[BEEF-vdW] MoCo (P4/mmm), under biaxial strain of +2% in the (001) plane, other dimensions fixed: calculated band gap = 0.00 eV
[r2SCAN] KRbAl2Si2 (P4mm): calculated band gap = 0.00 eV
[HSE06] anatase (TiO2), uniaxial strain ∥ [110]: +1.5%, transverse dimensions constant: calculated band gap = 3.58 eV [lab value: unstrained TiO2 (anatase, I41/amd): band gap = 3.2 eV]
[HSE06] Sr2Fe2OS2H2 (I4/mmm), fixed Sr2Fe2OS2F2 cell (remark: doubtful): calculated band gap = 1.76 eV
[HISS] CuPSe (Pmn21): calculated band gap = 0.00 eV
[TASK] Ca3Sn2PbTe6 (C2/m), (001) plane strained biaxially by -0.5%: calculated band gap = 1.00 eV
[HSE06] Y2In2AlN5 (R-3m): calculated band gap = 2.50 eV
[HSE06] zircon (ZrSiO4), under biaxial strain of +4.5% in the (110) plane, other dimensions fixed: calculated band gap = 5.86 eV [lab value: unstrained ZrSiO4 (body-centred tetragonal, I41/amd): band gap = 6.5 eV (approximate experimental value)]
[PBEsol+DMFT] HfZrNbN2 (R3m): calculated band gap = 0.00 eV
[LDA] LaAg4 (I4/mmm): calculated band gap = 0.00 eV
[HSE06] HfTiAg4Al2 (P-6m2): calculated band gap = 0.00 eV
[HISS] Co2FeAl (Fm-3m): calculated band gap = 0.00 eV
[PBEsol] RbLi2YCl6 (R-3), under 6 GPa pressure: calculated band gap = 4.97 eV
[HISS+SOC] MoNi2 (Cmcm), fixed MoRh2 cell: calculated band gap = 0.00 eV
[evGW@r2SCAN] BaLaCl5 (C2/c): calculated band gap = 7.69 eV
[HISS] PbCd2S3 (Imm2), +4.5% strain applied along the [001] axis: calculated band gap = 2.62 eV
[r2SCAN0] InAlSTe (Pm), -1% biaxial strain in the (001) plane: calculated band gap = 1.72 eV
[PBEsol] RbCdCl2Br (P4/mmm): calculated band gap = 1.29 eV
[r2SCAN] Cd4Zn3S5Te2 (R3m), (0001) plane strained biaxially by -1%: calculated band gap = 0.00 eV
[HSE06] Ba2MnZn2Sb2O2 (I4/mmm): calculated band gap = 0.00 eV
[evGW@r2SCAN] CsKRb2Mg4P4 (I4mm), (100) plane strained biaxially by +1%: calculated band gap = 2.80 eV
[mBJ] ScPbIO6 (P312): calculated band gap = 3.58 eV
[B1WC] Ca2MgSbAs (Cmc21): calculated band gap = 1.31 eV
[TASK] Ag2InAlSe4 (I-4): calculated band gap = 1.82 eV
[revPBE0] AlB4P3As2 (R3m), under 6 GPa pressure: calculated band gap = 1.40 eV
[revPBE0] SrTe (P63/mmc), +1.2% uniaxial strain along [11-20]: calculated band gap = 3.31 eV [lab value: unstrained SrTe (Fm-3m): smallest direct gap = 3.6 eV (optical spectroscopy)]
[r2SCAN+SOC] MgLa2Y (I-4m2): calculated band gap = 0.00 eV
[rVV10] HfSnPtSe6 (R3), under 4.5 GPa pressure: calculated band gap = 0.00 eV
[HSE06] MgYZn2Hg (I-4m2): calculated band gap = 0.00 eV
[HSEsol] ZrTa2TiSi2 (Cm): calculated band gap = 0.00 eV
[rev-vdW-DF2] Cs3Rb2AuSb2 (R-3m): calculated band gap = 0.85 eV
[LC-ωPBE] Ca6SnO8 (Fm-3m): calculated band gap = 10.24 eV